First-principles data

Task: estimate the rev-vdW-DF2 result for cubic WN [Pm3̄m].
Answer: mean atomic volume 11 Å³/atom
In experiments on WN (P-6m2), the volume is 10.23 Å³/atom (diffraction).

Q: What does PET-OMat-S (machine-learned potential) give for ferroelectric LiTaO₃?
A: The mean atomic volume is 11 Å³/atom.
In experiments on it, the volume is 10.57 Å³/atom (293 K, diffraction).

Q: What does r2SCAN meta-GGA give for hexagonal NaYO₂ [P6₃/mmc]?
A: The lowest ω_opt(Γ) (< 0 if imaginary) is 37.13 cm-1, the ε_∞ (isotropic average) is 3.333, the mean long-wavelength refractive index is 1.826 and the birefringence (n_e − n_o) is -0.208.

Q: What does r2SCAN meta-GGA give for tetragonal HgAl₂Te₄ [P4̄2m]?
A: The calculated smallest direct gap is 1.164 eV.

Q: What does DFT (PBEsol) give for cubic Ta₃Mo₅ [Im3̄m]?
A: The formation energy per atom is -0.2 eV/atom.

Q: What does B1WC give for trigonal Cd₂SeTe [P3m1]?
A: The calculated smallest direct gap is 1.005 eV.

Q: What does rMGGAC give for wurtzite SiC (+0.8% uniaxial strain parallel to [11̄00])?
A: The calculated electronic band gap is 2.9 eV.
When unstrained SiC (2H, P63mc) is measured, the band gap is 3.3 eV.

Task: estimate the r2SCAN meta-GGA result for rhombohedral Sc₂Ru₃Ir [R3̄m].
Answer: lowest ω_opt(Γ) (< 0 if imaginary) 64.93 cm-1

Task: estimate the HSE06 hybrid DFT result for rhombohedral MgScCuAg₃ [R3m].
Answer: speed of sound (longitudinal, polycrystalline) 4.441 km/s, polycrystalline transverse sound velocity 2.364 km/s and Debye temperature from elastic wave velocities 298.1 K

Q: What does DFT (PBEsol) give for Rb2TeF4Br2 [I4/mmm]?
A: The calculated electronic band gap is 2.4 eV.

Task: estimate the PET-OMat-S (machine-learned potential) result for CrFeCoPb [F-43m] (remark: without LO-TO splitting).
Answer: highest Γ-point phonon frequency 214 cm-1

Q: What does GAM give for Cs4HgP2 [R-3m]?
A: The mean atomic volume is 48 Å³/atom.

Q: What does r2SCAN meta-GGA give for triclinic MgGa₂S₃Te [P1]?
A: The largest normal-mode wavenumber at the simulation cell's Brillouin-zone center is 352.7 cm-1.

Task: estimate the r2SCAN meta-GGA result for rhombohedral BaZrO₃ [R3̄c] (remark: doubtful).
Answer: mean atomic volume 15 Å³/atom
In experiments on BaZrO3 (Pm-3m), the volume is 14.73 Å³/atom (diffraction).

Task: estimate the vdW-DF-C09 result for NiSi2 [Fm-3m] (remark: without LO-TO splitting).
Answer: highest Γ-point phonon frequency 335 cm-1

Task: estimate the HSE06 hybrid DFT result for orthorhombic AlB₂PAs₂ [Imm2] (-1% uniaxial strain parallel to [010]).
Answer: calculated smallest direct gap 2.114 eV

Task: estimate the SevenNet-l3i5 (machine-learned potential) result for rhombohedral Sn₅SSe₃Te [R3m].
Answer: formation energy per atom -0.4 eV/atom

Q: What does DFT (PBEsol) give for HfCrSi2C4 [P3m1]?
A: The lowest ω_opt(Γ) (< 0 if imaginary) is 48.23 cm-1.

Q: What does r2SCAN meta-GGA give for tetragonal Hf₃Sc₂Zn [P4/mmm]?
A: The lowest ω_opt(Γ) (< 0 if imaginary) is 57.34 cm-1.

Q: What does r2SCAN meta-GGA give for cubic WNb [Fd3̄m] (at the lattice parameters of TaNb)?
A: The electron-phonon coupling strength λ is 0.556 and the electron mean free path at 300 K is 8.257 nm.

Task: estimate the DFT (PBEsol) result for rhombohedral Cu₃TaSe₃Te [R3m].
Answer: m_h* (harmonic average over directions) 0.485 m₀, VRH shear modulus G 25.28 GPa, E_Hill 62.56 GPa, elastic modulus C11 69.01 GPa and elastic modulus C12 20.28 GPa

Task: estimate the HSE06 hybrid DFT result for TiCoIrAl [Pmmm].
Answer: total magnetic moment per atom 0.3 Bohr magnetons per atom

Q: What does DFT (PBEsol) give for tetragonal NaLiCuPS₄ [I4̄] ((001) biaxial strain, ε = +1.6%)?
A: The lowest ω_opt(Γ) (< 0 if imaginary) is 67.40 cm-1, the ε_∞ (isotropic average) is 5.826, the mean long-wavelength refractive index is 2.414 and the birefringence (n_e − n_o) is -0.040.

Q: What does HSE06 hybrid DFT give for monoclinic AgCNS [C2/c] (+3% [010]/[100] shear strain)?
A: The calculated smallest direct gap is 3.934 eV, the E_strained − E_unstrained is 0.442 meV per atom and the shear stress component is 0.262 GPa.

Task: estimate the MACE-MPA-0 (machine-learned potential) result for cubic LiYCu₄ [F4̄3m] (remark: without LO-TO splitting).
Answer: highest Γ-point phonon frequency 261 cm-1

Task: estimate the DFT (PBEsol) result for triclinic AuInTe₂ [P1].
Answer: lowest ω_opt(Γ) (< 0 if imaginary) 18.95 cm-1

Task: estimate the HSE06 hybrid DFT result for Ga2AlN2P [P3m1].
Answer: Debye temperature from elastic wave velocities 567.1 K

Task: estimate the rev-vdW-DF2 result for rhombohedral La₂PtSe [R3̄m] (remark: without LO-TO splitting).
Answer: highest Γ-point phonon frequency 150 cm-1

Task: estimate the DFT-LDA result for monoclinic CaC₂N₂Se₂ [C2/c].
Answer: formation energy per atom -0.3 eV/atom

Q: What does r2SCAN meta-GGA give for ZrHfN2 [Pmmn]?
A: The mean atomic volume is 12 Å³/atom.

Task: estimate the r2SCAN meta-GGA result for hexagonal Ga₂Sb [P6₃/mmc] (+2.4% uniaxial strain parallel to [0001]).
Answer: lowest ω_opt(Γ) (< 0 if imaginary) -74.84 cm-1

Q: What does r2SCAN+D3(BJ) give for scheelite-type YVO₄ [I4₁/a]?
A: The total (electronic + ionic) dielectric constant is 15.
When YVO4 (I41/amd) is measured, the static permittivity is 9.9 (polycrystal, microwave dielectric measurement).